First-principles data

* BiInO4 [P2_1/c]: HSE06+D3 theoretical band gap 1.36 eV
* Pb2UO5 [C2/c]: HSE theoretical band gap 3.07 eV
* CoTeO3 [Pnma]: r2SCAN+U+rVV10 theoretical band gap 2.82 eV
* FeCoNi2 [P4/mmm]: r²SCAN theoretical band gap 0.00 eV
* MgCd4Te5 [I-4]: G0W0 with spin-orbit coupling theoretical band gap 1.99 eV
* BaAg2Te2 [Pnma]: HSE theoretical band gap 1.45 eV
* Ba3NiTa2O9 [P-3m1]: r2SCAN+U theoretical band gap 3.98 eV
* Cd8Se7S [F-43m]: DD-r2SCANH with spin-orbit coupling theoretical band gap 1.76 eV
* AgCuHgSnS4 [I-4]: HSE theoretical band gap 0.75 eV
* Bi24OsAs7S48 [P1]: HSE theoretical band gap 1.19 eV
* Zn4B6O12Se [I-43m]: r2SCAN+rVV10 theoretical band gap 5.10 eV; vs measured: band gap = 4.42 eV (optical)
* Zr3Mn4Si4 [Immm], no spin: r²SCAN theoretical band gap 0.00 eV
* AlZr8Ge7O32 [I-4]: HSE theoretical band gap 0.00 eV
* ikunolite (Bi4S3): r2SCAN+rVV10 theoretical band gap 0.00 eV
* Rb24MgCd7I40 [I-4m2]: HSEsol theoretical band gap 3.65 eV
* Sr2Sc2(B2O5)(BO3)2 [P-1]: DD-r2SCANH with spin-orbit coupling theoretical band gap 8.29 eV
* CsK2ScV2O8 [P-3m1]: HSE theoretical band gap 4.74 eV
* CdIn4As4Se [Pmn2_1]: HSE theoretical band gap 0.45 eV
* rock-salt PbTe [Fm-3m]: HSE theoretical band gap 1.15 eV; vs measured: band gap = 0.3 eV (approximate)
* Sc6IrAg5 [Cmmm]: r²SCAN theoretical band gap 0.00 eV
* K3NbS4 [Pnma]: HSE theoretical band gap 3.31 eV
* GeMoO4 [C2/m]: r2SCAN+U theoretical band gap 1.33 eV
* K7Al2Sb5 [P2_1/m]: HSE theoretical band gap 1.37 eV
* V5GaC2 [Immm]: HSE theoretical band gap 0.00 eV